{"formula": "ZrSi4GeN8", "sg": "I-4", "case": "+0.8% biaxial strain in the (001) plane", "xc": "GFN1-xTB (tight binding)", "remark": "doubtful", "directional harmonic mean hole mass ⟨1/mh*⟩⁻¹ [m_e]": 6.940}
{"formula": "ZrSi₄C₃Ge₂", "sg": "R3m, rhombohedral", "case": "at 9 gigapascals", "xc": "PBE", "calculated band gap [eV]": 0.0}
{"formula": "Nb3Sb", "sg": "Pm-3n", "case": "-0.8% uniaxial strain along [001]", "xc": "PBE", "remark": "doubtful", "electronic DOS in a window of about ±0.2 eV centered on the Fermi energy [states/eV per atom]": 0.487}
{"formula": "La2Sb", "sg": "I4/mmm", "case": "+1.6% biaxial strain in the (001) plane, other dimensions held", "xc": "PBEsol", "calculated band gap [eV]": 0.0, "experimental value": "unstrained La2Sb (I4/mmm): band gap 0 eV (a metal, no gap)"}
{"formula": "NiPtGeSi", "sg": "P2₁, monoclinic", "xc": "PBE", "shortest bond length from Ni to its first coordination sphere [Å]": 2.405, "d_max from Ni to its first coordination shell [Å]": 3.014}
{"formula": "Al₂V₈C₃N₃", "sg": "P3m1, trigonal", "case": "lattice fixed to that of Ti₈Al₂C₃N₃", "xc": "PBE", "electronic DOS in a window of about ±0.4 eV centered on the Fermi energy [states/eV per atom]": 0.655}
{"formula": "SnGe", "sg": "P6₃mc, hexagonal", "xc": "PBE", "atomic volume [Å³/atom]": 30}
{"formula": "rhombohedral GeSe", "xc": "PBE", "C33 [GPa]": 36.00, "C44 [GPa]": 28.60, "Hill-averaged Poisson ratio": 0.219, "longitudinal sound velocity vl (polycrystalline) [km s⁻¹]": 3.616, "S-wave velocity of the polycrystalline material [km s⁻¹]": 2.169, "elastic-constant Debye temperature TD [K]": 249.5}
{"formula": "MgZnO2", "sg": "R-3m", "case": "-2% uniaxial strain along [0001]", "xc": "PBEsol+D3(BJ)", "strain energy [meV atom⁻¹]": 3.430, "uniaxial stress (tension positive) [GPa]": -5.629}
{"formula": "AlSc₂YN₄", "sg": "P1, triclinic", "case": "P1 atomic arrangement with 58% mixed pairs", "xc": "PET-OMAD-S (machine-learned potential)", "E_f [eV atom⁻¹]": -1.7}
{"formula": "GaIn₃N₄", "sg": "P4̄3m, cubic", "case": "under biaxial strain of +2.4% in the (110) plane", "xc": "GFN1-xTB (tight binding)", "atomic volume [Å³/atom]": 17}
{"formula": "AlScN₂", "sg": "P4/mmm, tetragonal", "case": "at 6 gigapascals", "xc": "PBE", "atomic volume [Å³/atom]": 10}
{"formula": "CaBi2SnO6", "sg": "R-3", "case": "-0.75% biaxial strain in the (0001) plane", "xc": "SCAN", "remark": "doubtful", "directional harmonic mean hole mass ⟨1/mh*⟩⁻¹ [m_e]": 3.889}
{"formula": "WMo2ReSe8", "sg": "P-6m2", "case": "+2% biaxial strain in the (0001) plane, other dimensions held", "xc": "PBE+D3(BJ)", "calculated band gap [eV]": 0.0}
{"formula": "ZrSeTe", "case": "freestanding sheet", "xc": "PBEsol", "remark": "doubtful: differences from other cells or methods may come from unequal k-meshes, smearings or other settings", "average in-plane Young's modulus of the sheet [N/m]": 46.25}
{"formula": "ReO3-type AlF₃", "case": "+3% strain along the [001] axis, no transverse cell relaxation", "xc": "PBEsol", "minimum optical phonon frequency ω_min at the Γ point (imaginary modes negative) [cm⁻¹]": 214.6, "mean electronic dielectric constant ε∞": 1.915, "polarization-averaged long-wavelength refractive index": 1.384, "birefringence Δn (ne − no)": 0.007, "experimental value": "unstrained AlF3 (triclinic): refractive index 1.38 (at 589 nm)"}
{"formula": "PdFePt3Ni3", "sg": "P-4m2", "xc": "PET-OMat-S (machine-learned potential)", "atomic volume [Å³/atom]": 13}
{"formula": "GaInNSb", "sg": "Pmc2₁, orthorhombic", "case": "uniaxial [001] strain of -1%", "xc": "LDA", "atomic volume [Å³/atom]": 21}
{"formula": "fcc Pd", "xc": "PBE", "electronic DOS in a window of about ±0.2 eV centered on the Fermi energy [states/eV per atom]": 2.230, "avg. Fermi velocity vF [10⁵ m/s]": 2.758, "Hill shear modulus [GPa]": 43.10, "VRH Young's modulus [GPa]": 119.1, "C11 [GPa]": 200.5, "C12 [GPa]": 151.7, "experimental value": "shear modulus 44.1 GPa (polycrystal, 293 K), Young's modulus 123 GPa (fcc), C11 227.1 GPa (single crystal, 300 K), C12 176.1 GPa (fcc, 0 K)"}
{"formula": "ZnTe", "sg": "F4̄3m, cubic", "case": "under biaxial strain of +2% in the (001) plane", "xc": "bond-order (force field)", "atomic volume [Å³/atom]": 28, "experimental value": "unstrained ZnTe (F-43m): volume 28.22 Å³/atom (diffraction)"}
{"formula": "B1 LiCl", "case": "under biaxial strain of +2% in the (001) plane", "xc": "LDA", "remark": "doubtful", "directional harmonic mean hole mass ⟨1/mh*⟩⁻¹ [m_e]": 1.099}
{"formula": "SnSi₆C₇", "sg": "R3m, rhombohedral", "case": "+3% strain along the [112̄0] axis, no transverse cell relaxation", "xc": "PBE", "mean nearest-neighbor separation [Å]": 1.913, "shortest bond length from C to its first coordination sphere [Å]": 1.857, "d_max from C to its first coordination shell [Å]": 2.072}
{"formula": "HfSSe", "case": "freestanding sheet", "xc": "PBE", "ionization potential [eV]": 5.7}
{"formula": "Ti₂ZrN₃", "sg": "P3̄m1, trigonal", "case": "P3m1 atomic arrangement with 17% mixed pairs", "xc": "PBE", "remark": "doubtful: it includes the strain energy of another functional's geometry", "relative energy vs. the P3̄m1 ordering with 33% heteroatomic pairs [meV atom⁻¹]": 1.340}